Simulation summary

compound, space group, system, experiment, theory, remark, result
orthorhombic WHfO₅, "Pmm2, orthorhombic", -, -, HSE06@PBE, -, theoretical min. direct gap 1.331 eV
rhombohedral AlScO₃, "R3c, rhombohedral", "(0001) biaxial strain, ε = +1.6%", -, HSE, -, theoretical min. direct gap 6.826 eV
HfMoO5, I4mm, -, -, LAK, -, theoretical min. direct gap 1.419 eV
orthorhombic HfGe₃O₈, "Cmmm, orthorhombic", -, -, GGA-PBEsol, -, theoretical min. direct gap 1.859 eV
monoclinic GeSi₁₁, "Cm, monoclinic", -, -, DFT-LDA, -, theoretical min. direct gap 0.950 eV
Ba2ZrTiO6, Amm2, +1% uniaxial strain along [100], -, HSE, -, theoretical min. direct gap 4.612 eV
tetragonal HfGeSi₂O₈, "I4̄m2, tetragonal", -, -, PBE0, -, theoretical min. direct gap 4.004 eV
trigonal ZnMgSe₂, "P3m1, trigonal", "(0001) biaxial strain, ε = +0.8%", -, HSE, -, theoretical min. direct gap 2.578 eV
monoclinic MnSi₂O₅, "C2/c, monoclinic", ferromagnetic (001) sheets with alternating magnetization, -, PBE0, -, theoretical min. direct gap 6.050 eV; largest atomic spin magnetic moment 4.143 μ_B
tetragonal Zn₂SeS, "P4̄m2, tetragonal", -, -, GW (G0W0@PBE), -, theoretical min. direct gap 2.651 eV
A-type La₂O₃, -, "(0001) biaxial strain, ε = -1.5%", "La2O3 (C-form, Ia-3): optical gap = 5.6 eV (film, onset of strong absorption, UV absorption edge)", GGA-PBEsol, -, theoretical min. direct gap 3.849 eV
cubic ZnMg₃O₄, "Pm3̄m, cubic", +0.75% shear deformation between [001] and [110], -, WC, -, theoretical min. direct gap 3.348 eV
CsCdBr3, P63/mmc, +2% uniaxial strain along [11-20], unstrained CsCdBr3 (P63/mmc): optical gap = 4.1 eV (experimental value quoted from earlier work), HSE06@PBE, -, theoretical min. direct gap 3.960 eV
monoclinic TaAlO₄, "P2₁, monoclinic", -, -, HSE06@PBE, -, theoretical min. direct gap 4.949 eV
orthorhombic AlInZnO₄, "Imma, orthorhombic", under uniaxial strain of -4.5% in the [010] direction, -, GGA-PBEsol, -, theoretical min. direct gap 2.316 eV
ScInN2, R-3m, +3% biaxial strain in the (10-10) plane, -, HSE, -, theoretical min. direct gap 3.195 eV
orthorhombic TiPbO₃, "Amm2, orthorhombic", with the lattice vectors of PbZrO₃, -, DFT-LDA, -, theoretical min. direct gap 2.767 eV
InBN2, R3m, -, -, rSCAN, -, theoretical min. direct gap 1.209 eV
Ru4Ge3Sn, R3, -, -, r²SCAN, doubtful: the gap is so narrow that the bands may be crossed or inverted, theoretical min. direct gap 0.218 eV
rhombohedral Al₃Sc₄N₇, "R3̄m, rhombohedral", "biaxially strained by +2% in the (0001) plane, cell otherwise fixed", -, BLYP, -, theoretical min. direct gap 1.761 eV
monoclinic Ge₃Si₃N₈, "C2, monoclinic", "(100) biaxial strain, ε = -3%", -, r²SCAN, -, theoretical min. direct gap 3.607 eV
monoclinic GaCuMg₄O₆, "P2/m, monoclinic", under 4 GPa pressure, -, HSE, -, theoretical min. direct gap 2.301 eV
SnS, -, "sheet, under an in-plane biaxial strain of +0.75%", -, HSE03, -, theoretical min. direct gap 1.782 eV
Pb2HfSnO6, Amm2, -, -, GGA-PBEsol, -, theoretical min. direct gap 2.331 eV
tetragonal ZrCdO₂Br₂, "P4mm, tetragonal", with the lattice vectors of PbZrO₂Br₂, -, DFT-LDA, -, theoretical min. direct gap 1.404 eV
alpha-Ga₄GeO₈, -, under 12 GPa pressure, -, TPSS, -, theoretical min. direct gap 2.892 eV
tetragonal Cd₄MgSe₂Te₃, "I4̄m2, tetragonal", -, -, HSE, -, theoretical min. direct gap 1.655 eV
SnTiHf₄S₁₂, -, sheet, -, HSEsol, -, theoretical min. direct gap 1.258 eV
monoclinic Cd₄SSeTe₂, "Pm, monoclinic", -, -, HSE, -, theoretical min. direct gap 1.034 eV
cubic Mg₂Ge, "Fm3̄m, cubic", with the lattice vectors of Mg₂Sn, "unstrained Mg2Ge (antifluorite, Fm-3m): smallest direct gap = 1.64 eV (E0 transition at k = 0, tentative assignment, electroreflectance)", GW (G0W0@PBE), -, theoretical min. direct gap 0.747 eV
orthorhombic Al₄PAs₃, "Pmm2, orthorhombic", "(001) biaxial strain, ε = -0.8%", -, r2SCANh, -, theoretical min. direct gap 2.261 eV
rock-salt AgBr, "Fm3̄m, cubic", under 3 GPa pressure, "AgBr (phase not stated) at ambient pressure: smallest direct gap = 4.44 eV (4.2 K, exciton peak plus binding energy, optical absorption)", HSE06@PBE, -, theoretical min. direct gap 3.817 eV